{"compound": "B2 Ir3 U1", "space_group": "No. 191", "system": "uniaxial strain ε = +1.5% along [0001]", "method": "PBEsol", "net magnetization [μB per atom]": 0.3}
{"compound": "Co1 Ni3", "space_group": "No. 194", "system": "ε_biax = -2.4% in the (0001) plane", "method": "MS-B86bl", "remark": "doubtful: the cells may be in different spin or electronic states, so their differences needn't come from the stated change", "net magnetization [μB per atom]": 0.9, "experiment": "unstrained Co1 Ni3 (alloy, Fm-3m): saturation moment per atom = 0.9625 μB (magnetic induction)"}
{"compound": "C1 Cr1 Fe2 Sn1", "space_group": "No. 123", "method": "HSE06", "net magnetization [μB per atom]": 1.9}
{"compound": "manganese selenide", "space_group": "No. 194", "system": "++−− spin pattern", "method": "r²SCAN", "remark": "doubtful: it relaxed to a cell whose proportions differ from the given one's by over 8%", "net magnetization [μB per atom]": 0.0}
{"compound": "Co1 Ni1 Pt1 Ru3", "space_group": "No. 99", "system": "constrained to the Fe3CoPtNi lattice", "method": "AM05", "net magnetization [μB per atom]": 0.2}
{"compound": "L12 FePd3", "space_group": "Pm-3m", "system": "spins alternating (110) planes", "method": "r²SCAN", "net magnetization [μB per atom]": 0.0, "experiment": "FePd3 (Pm-3m): saturation moment per atom = 1.09 μB (experimental moment per formula unit)"}
{"compound": "Co1 V1", "space_group": "No. 221", "system": "uniaxial strain ε = -1% along [110]", "method": "PBEsol", "net magnetization [μB per atom]": 0.9}
{"compound": "Fe5 Ga1", "space_group": "No. 164", "method": "PBEsol", "net magnetization [μB per atom]": 1.8}
{"compound": "Co6 Cr1 Mn3 Nb2", "space_group": "No. 12", "method": "LDA", "net magnetization [μB per atom]": 1.5}
{"compound": "Ag2 Mg1 Mn1 O4", "space_group": "No. 10", "system": "ε_biax = -1.5% in the (001) plane", "method": "r²SCAN", "net magnetization [μB per atom]": 0.4}
{"compound": "Co1 O6 Pd1 Sr1", "space_group": "No. 149", "system": "constrained to the SrRhPdO6 lattice", "method": "N12", "net magnetization [μB per atom]": 0.3}
{"compound": "Cu1 Nd1 Si1", "space_group": "No. 129", "method": "PBEsol", "net magnetization [μB per atom]": 1.2}
{"compound": "C1 Co2 Mg1 Ru1", "space_group": "No. 123", "system": "(001) biaxial strain, ε_∥ = +3%, ε_⊥ = 0", "method": "LDA", "net magnetization [μB per atom]": 0.4}
{"compound": "CrCo2CuN", "space_group": "P4/mmm", "system": "on the lattice of CrCo2PdN", "method": "BEEF-vdW", "net magnetization [μB per atom]": 0.9}
{"compound": "Ti", "space_group": "Pm-3n", "method": "r²SCAN", "net magnetization [μB per atom]": 0.9}
{"compound": "MnRh", "space_group": "Pm-3m", "method": "PBEsol", "remark": "doubtful: a reported test of magnetic order or of stability may not show what is said of it", "net magnetization [μB per atom]": 2.0}